Zr₂N₂O (space group C2/m) by HSE06 hybrid DFT → formation energy per atom -2.20 eV/atom
ZrCo₂As₂ (space group P4/nmm) by GGA-PBEsol (remark: without LO-TO splitting) → highest Γ-point phonon frequency 350 cm-1
NiCu₂Al (space group P4/mmm) by r2SCAN meta-GGA → cell length a 3.533 angstrom, c 3.722 angstrom
Sc₃GeTe₂(010) surface (space group Fddd), d_slab = 8.5 Å by HSE06 hybrid DFT (remark: doubtful: it includes the strain energy of another functional's geometry) → surface energy 0.57 J m⁻²
BaZnBiSb (space group I4/mmm) by GGA-PBEsol → N(E) within ~0.2 eV of EF 0.196 states/eV per atom, Hill shear modulus 23.25 GPa, Hill-averaged Young's modulus 58.41 GPa, C11 77.95 GPa, C12 35.61 GPa, C13 24.91 GPa
GdCuO₂ (space group P6₃/mmc), In-on-Gd substitution, 1 in every 8 substituted by B1WC → theoretical max. energy gap near EF 3.062 eV, theoretical electronic gap between occupied and empty levels 3.062 eV, total spin magnetic moment of the cell 49 Bohr magnetons, maximum local spin moment 6.822 Bohr magnetons
BaHfSe₃(001) surface (space group Cmcm), d_slab = 5.2 Å by HSE06 hybrid DFT → electron affinity (EA) 3.20 eV
Sr2Au3CuGa4 (space group C222), Ge substituting for Ga (site 1 of 3), 1 in 12 by N12 (remark: doubtful: it includes the strain energy of another functional's geometry) → substitution energy E_sub 0.22 eV
In₄NPAs₂ (space group P4̄2m), neutral vacancy on the N sublattice, 32-atom cell, chemical potentials of the pure elements by r2SCAN meta-GGA → energy of formation 1.20 eV
GdPdSb (space group P63mc), (10-10) surface, 3.9 Å film by PBEsol+U+SOC → electron work function 4.47 eV
ScRuIn (space group I4mm) by GGA-PBEsol → formation energy per atom -0.44 eV/atom
MgNiPd3Ag4 (space group Imm2) by SevenNet-l3i5 (machine-learned potential) → formation energy per atom -0.08 eV/atom
BaPt₃As (space group Cmcm) by r2SCAN+SOC → N(E) within ~0.2 eV of EF 0.470 states/eV per atom
MnPt2Cu6 (space group C2/m), (100) surface, 5.3 Å film by DFT-LDA (remark: not the ground state; doubtful: it includes the strain energy of another functional's geometry) → surface energy 2.46 J m⁻²
Cs₂TlAs(010) surface (space group P2₁/m), d_slab = 7.5 Å by HSE06 hybrid DFT → theoretical electronic band gap 0.93 eV
NbCr₄Ga (space group F4̄3m), neutral Cr-on-Ga antisite defect, 24-atom cell, chemical potentials of the pure elements by MACE-MPA-0 (machine-learned potential) → energy of formation 0.96 eV
Ba₄Mg₅Y, slab model of the (110) surface, thickness: approx. 12 Å, indexing: ordered cell, substitution: Ca for outermost Ba by vdW-DF2 → electron work function 3.21 eV
Cu₃VSe₂Te₂ (space group Cmm2), Bi-on-Te substitution, 1 in every 8 substituted by vdW-DF2 (remark: doubtful: it includes the strain energy of another functional's geometry) → substitution energy E_sub 1.42 eV
Ga₂SnI₆ (space group R3), isolated sheet, layer count 4 by rVV10 → ionization energy 5.86 eV
RbAg₃Se₂(110) surface (space group C2/m), d_slab = 8.3 Å by SCAN+rVV10 → theoretical smallest valence-to-conduction band gap at the same k-point 1.640 eV
hexagonal Sb2Te (space group P-3m1), Nb substituting for Sb (site 3 of 3), 1 in 24 by rVV10 → substitution energy E_sub 2.33 eV
Sc₂Cu₂Zn(100) surface (space group P4/mbm), d_slab = 3.5 Å by r2SCAN meta-GGA → average nearest-neighbor distance ⟨dNN⟩ 2.590 angstrom, vertical distance between the film's topmost and bottommost nuclei 1.973 angstrom, shortest interatomic distance d_min 2.579 angstrom
Sc₃Rh₂Ag(110) surface (space group P4/mmm), d_slab = 4.5 Å by r2SCAN meta-GGA → surface energy 1.39 J m⁻²
Sc₆Cu₅Zn (space group Cmmm) by r2SCAN+D3(BJ) → N(E) within ~0.4 eV of EF 0.697 states/eV per atom
HfVS₂Se₂, isolated sheet by optPBE-vdW → N(E) within ~0.4 eV of EF 0.490 states/eV per atom, spin polarization near EF 67.07 %, maximum local spin moment 1.109 Bohr magnetons
Sc₃ZrO₆ (space group P2₁/m), neutral vacancy on the O sublattice (site 4 of 6), 40-atom cell, chemical potentials of the pure elements by DFT-LDA (remark: doubtful: it includes the strain energy of another functional's geometry) → energy of formation 6.55 eV
Sc3PTe (space group P21/m), Br substituting for Te, 1 in 6 by r2SCAN meta-GGA → cell length a 6.437 angstrom, cell parameter along the b axis 3.902 angstrom, c 8.675 angstrom, mean dopant-site bond length (CN = 8) 3.091 angstrom, relative change in mean atomic volume -0.465 %
BaInP, slab model of the (100) surface, with a thickness of about 8 Å, orientation given in the ordered crystal's own axes by HSE06 hybrid DFT (remark: doubtful) → N(E) within ~0.2 eV of EF 0.234 states/eV per atom
CoPtNi₂Si₅ (space group P3m1), Zn-on-Si substitution (site 5 of 5), 1 in every 20 substituted by r2SCAN meta-GGA → N(E) within ~0.4 eV of EF 0.361 states/eV per atom
Ba₄SrB₃N₆ (space group Im3̄m), neutral vacancy on the N sublattice, 28-atom cell, chemical potentials of the pure elements by r2SCAN meta-GGA → energy of formation 4.04 eV
ZnTe (space group F-43m) by MN15 → theoretical max. energy gap near EF 3.130 eV, theoretical electronic gap between occupied and empty levels 3.130 eV [observed: band gap 2.39 eV (2 K)]
AuSn(100) surface (space group Pnma), d_slab = 17.3 Å by TM → electron work function 4.29 eV